Simulation summary

Task: estimate the DFT-PBEsol result for a (11-20) slab of TaNbC₂ in R-3m (6.3 Å film).
Answer: D(E) averaged from about 0.2 eV below to about 0.2 eV above EF 0.429 states/eV per atom

Q: What does r²SCAN+SOC give for AuCuSb in Pmm2?
A: The D(E) averaged from about 0.2 eV below to about 0.2 eV above EF is 0.341 states/eV per atom.

Q: What does revPBE give for a (10-10) slab of MoIr in R-3m (5.5 Å film)?
A: The D(E) averaged from about 0.2 eV below to about 0.2 eV above EF is 1.131 states/eV per atom.

Q: What does PBEsol+D3(BJ) give for a (010) slab of Ag₂CuSn in P2₁/m (7.0 Å film)?
A: The D(E) averaged from about 0.2 eV below to about 0.2 eV above EF is 0.369 states/eV per atom.

Task: estimate the DFT-PBE result for a (001) slab of δ-titanium(III) nitride (10.5 Å film).
Answer: D(E) averaged from about 0.2 eV below to about 0.2 eV above EF 0.414 states/eV per atom

Task: estimate the DFT (LDA) result for a two-dimensional crystal of TiSTe in P3m1 (2 layers).
Answer: D(E) averaged from about 0.2 eV below to about 0.2 eV above EF 0.452 states/eV per atom

Q: What does PW91 give for α-diplatinum silicide?
A: The D(E) averaged from about 0.2 eV below to about 0.2 eV above EF is 0.248 states/eV per atom and the Fermi-surface average of vF is 10.63 10⁵ m/s.

Q: What does DFT-PBE give for a (11-20) slab of MoSi₃C₄ in P3m1 (7.8 Å film)?
A: The D(E) averaged from about 0.2 eV below to about 0.2 eV above EF is 0.268 states/eV per atom.

Q: What does DFT-PBE give for TaNbCP in P-6m2?
A: The D(E) averaged from about 0.2 eV below to about 0.2 eV above EF is 0.517 states/eV per atom, the Fermi-surface average of vF is 4.790 10⁵ m/s, the G_Hill is 45.49 GPa, the VRH-averaged elastic modulus E is 125.7 GPa, the elastic constant C11 is 229.1 GPa and the elastic constant C12 is 208.2 GPa.

Q: What does DFT (r2SCAN) give for LuScPt₂Bi₂ in R3m (remark: doubtful)?
A: The D(E) averaged from about 0.2 eV below to about 0.2 eV above EF is 0.042 states/eV per atom.

Q: What does DFT-PBEsol give for the (100) surface of Nb2W3Mo2 in C2/m (9.9 Å film)?
A: The D(E) averaged from about 0.2 eV below to about 0.2 eV above EF is 0.753 states/eV per atom.

Task: estimate the DFT-PBEsol result for a (110) slab of TiTaRu₂ in P4/mmm (8.7 Å film).
Answer: D(E) averaged from about 0.2 eV below to about 0.2 eV above EF 0.734 states/eV per atom

Q: What does DFT-PBEsol give for the (0001) surface of D019 MgCd3 in P63/mmc (10.0 Å film) (remark: doubtful)?
A: The D(E) averaged from about 0.2 eV below to about 0.2 eV above EF is 0.373 states/eV per atom.

Q: What does DFT (LDA) give for TiAg in P4/nmm?
A: The D(E) averaged from about 0.2 eV below to about 0.2 eV above EF is 0.480 states/eV per atom.

Task: estimate the DFT-PBE result for a (110) slab of rock-salt manganous oxide (9.4 Å film) (remark: not the ground state).
Answer: D(E) averaged from about 0.2 eV below to about 0.2 eV above EF 0.576 states/eV per atom, spin polarisation near the Fermi level 19.41 % and maximum local spin moment 4.355 Bohr magnetons

Q: What does rev-vdW-DF2 give for a two-dimensional crystal of 3R-niobium(IV) sulfide in R3m (3 layers)?
A: The D(E) averaged from about 0.2 eV below to about 0.2 eV above EF is 0.848 states/eV per atom.

Q: What does DFT (LDA) give for the (11-20) surface of rhombohedral Sb in R-3m (17.5 Å film)?
A: The D(E) averaged from about 0.2 eV below to about 0.2 eV above EF is 0.342 states/eV per atom.

Experimentally, MnSi (P213) has an ordered moment of 0.4 μB (cubic B20, for Mn, 0 K).
Task: estimate the DFT (LDA) result for B20 MnSi in P213.
Answer: D(E) averaged from about 0.2 eV below to about 0.2 eV above EF 0.946 states/eV per atom, spin polarisation near the Fermi level -7.58 % and maximum local spin moment 0.610 Bohr magnetons

Q: What does DFT (r2SCAN) give for a (100) slab of AgAl₅ in C2/m (14.1 Å film) (remark: doubtful)?
A: The D(E) averaged from about 0.2 eV below to about 0.2 eV above EF is 0.378 states/eV per atom.

Task: estimate the DFT (LDA) result for the (11-20) surface of RuIr in P-6m2 (8.1 Å film).
Answer: D(E) averaged from about 0.2 eV below to about 0.2 eV above EF 1.530 states/eV per atom

Task: estimate the DFT-PBE result for a (100) slab of Ca₂Au₂Pb in P4/mbm (3.9 Å film) (remark: doubtful).
Answer: D(E) averaged from about 0.2 eV below to about 0.2 eV above EF 0.615 states/eV per atom

Task: estimate the DFT (LDA) result for TiGa₃ in Pm-3m.
Answer: D(E) averaged from about 0.2 eV below to about 0.2 eV above EF 0.566 states/eV per atom and Fermi-surface average of vF 5.567 10⁵ m/s

Task: estimate the DFT-PBEsol result for a (001) slab of Ta (elemental tantalum) (about 10 Å thick, with Ti for the outermost Ta).
Answer: D(E) averaged from about 0.2 eV below to about 0.2 eV above EF 1.384 states/eV per atom

Task: estimate the PBE+D3(BJ) result for a sheet of CuSe in Pmmn (2 layers).
Answer: D(E) averaged from about 0.2 eV below to about 0.2 eV above EF 0.424 states/eV per atom